First-principles data

Sr-Pd-Ag compound SrPd4Ag [#216] / optB88-vdW / calculated band gap: 0.00 eV
Si3C [#186] / PBEsol / calculated band gap: 0.00 eV
TlPd5As [P4/mmm], on the lattice of CdPd5As / PBEsol / calculated band gap: 0.00 eV
zinc cadmium selenide (ZnCd2Se3) [#9] / LDA / calculated band gap: 0.63 eV; vs experiment: ZnCd2Se3 (alloy, P63mc): band gap = 1.99 eV (295 K, photoluminescence)
B2NP [#122] / DSH / calculated band gap: 3.47 eV
InGa3Al4Sb8 [R3m] / HISS / calculated band gap: 1.20 eV
SrSiN2 [#122] / HSE06 / calculated band gap: 4.66 eV; vs experiment: SrSiN2 (P21/c): band gap = 4.2 eV (powder, diffuse reflectance)
NaSr2AcTe2Se2 [P2/m] / MN15-L / calculated band gap: 1.52 eV
niobium titanium sulfide (NbTiS4) [#2] / PBEsol+DMFT / calculated band gap: 0.00 eV
BaSrAu2Si4P6 [#6] / HSE06 / calculated band gap: 1.32 eV
CdHgS2 [P3m1], 1 + 1 superlattice / r²SCAN / calculated band gap: 0.57 eV
titanium dioxide [#154] / HSE06 / calculated band gap: 5.06 eV; vs experiment: TiO2 (phase not stated): band gap = 3.3 eV
pyrite-type germanium dioxide / PBEsol / calculated band gap: 1.14 eV; vs experiment: GeO2 (amorphous): optical gap = 5.6 eV (absorption edge, fused glass)
Al-Pt-In compound AlPt2In [#63], in the MgPt2In lattice / HISS / calculated band gap: 0.00 eV
sodium gold titanium telluride (NaAu3TiTe4) [#215] / PBEsol / calculated band gap: 0.60 eV
Pb3SnSeTe3 [#123], (001) in-plane biaxial strain of +1% / SCAN / calculated band gap: 0.00 eV
Y-Zn-Ga compound Y2ZnGa3 [#156] / optB88-vdW / calculated band gap: 0.00 eV
Fr2AsCl5 [#107], (001) in-plane biaxial strain of +1.5%, no out-of-plane cell relaxation / HSE06 / calculated band gap: 4.26 eV
Be3Zn5S5Se3 [#156] / PBEsol / calculated band gap: 1.65 eV
GaBAs2 [P3m1] / HSE06 / calculated band gap: 0.81 eV
Cd3SeTe2 [Pmm2] / TPSSh / calculated band gap: 1.22 eV
niobium silicide (NbSi) [#63], in the ZrSi lattice / SOGGA / calculated band gap: 0.00 eV
BaZn2Si [R-3m], on the lattice of BaCu2Si / HSE06 / calculated band gap: 0.00 eV
SrCaCdTeO6 [#8], in the SrCaMgTeO6 lattice / r²SCAN / calculated band gap: 3.16 eV